At the PET-OMat-S (machine-learned potential) level, orthorhombic NbZrSiGe [Pmm2] shows a bulk modulus B of 131 GPa.
According to MACE-MPA-0 (machine-learned potential), triclinic ZrSi2GeO8 [P-1] has a bulk modulus B of 226 GPa.
At the PET-OMAD-S (machine-learned potential) level, trigonal Sn2GeSi [P3m1] shows a bulk modulus B of 53 GPa.
At the AM05 level, zinc-blende BP [F-43m] shows a bulk modulus B of 165 GPa. In experiments on it, the bulk modulus is 165 GPa (cubic).
According to optB88-vdW, rock-salt HfC has a bulk modulus B of 243 GPa. In experiments on it, the bulk modulus is 242 GPa (room-temperature experiment of Brown et al. 1966).
At the PBEsol level, trigonal ZnHgCdSe3 [P3m1] shows a bulk modulus B of 55 GPa.
According to SevenNet-l3i5 (machine-learned potential), tetragonal In2CuCo [P4/mmm] (remark: not the ground state; doubtful: it relaxed to a cell whose proportions differ from the given one's by over 8%) has a bulk modulus B of 107 GPa.
At the PBE level, cubic TlAgScMg [F-43m] shows a bulk modulus B of 64 GPa.